First-principles data

dolomite-type barium titanium borate | HSE06 | volume: 12.1 Å^3/atom [observed: volume 11.92 Å³/atom (diffraction)]
orthorhombic AlBe2Pd2Sc (Cmmm) | linear response in r2SCAN | EPC constant λ calculated with r2SCAN: 0.67
A15 Mo3Si (Pm-3n) | r2SCAN | ΔEf: -0.33 eV atom⁻¹ [observed: formation enthalpy -117 kJ/mol (298 K)]
rhombohedral Ni2Mg2H3 (R-3m) | r2SCAN | magnetic moment per atom: 0.00 Bohr magnetons per atom